PET-OMat-S (machine-learned potential) run on akimotoite (MgSiO3) finished: bulk modulus = 188 GPa; vs observed: bulk modulus 212 GPa (ilmenite structure, 298 K, adiabatic)
DFT (PBEsol) run on B2 AlNi, using the IrAl cell parameters finished: bulk modulus = 93 GPa; vs observed: unstrained AlNi (Pm-3m): bulk modulus 158 GPa
vdW-DF run on PtNa2H6 [Fm-3m] finished: bulk modulus = 24 GPa
PET-OMat-S (machine-learned potential) run on ordered In0.75Ga0.25N [P-43m] finished: bulk modulus = 128 GPa
PET-MAD-S 1.6 (machine-learned potential) run on Mg3Hg2ZnTe6 [P3m1] finished: bulk modulus = 37 GPa
DFT (PBEsol) run on ordered Mg0.5Zn0.5O [P3m1] finished: bulk modulus = 131 GPa
DFT-LDA run on Te-I finished: bulk modulus = 51 GPa; vs observed: bulk modulus 23 GPa (298 K)
EAM (force field) run on AlMoWNi [F-43m] finished: bulk modulus = 144 GPa
DFT (PBE) run on NaCl-type InSb finished: bulk modulus = 48 GPa; vs observed: InSb (zincblende, F-43m): bulk modulus 47 GPa
PET-OMat-S (machine-learned potential) run on PdFeZr [Imma] finished: bulk modulus = 136 GPa
Stillinger-Weber (force field) run on Hg2Cd4S3Se3 [P3m1] finished: bulk modulus = 58 GPa
PET-MAD-S 1.6 (machine-learned potential) run on WZn4O7 [F-43m] finished: bulk modulus = 154 GPa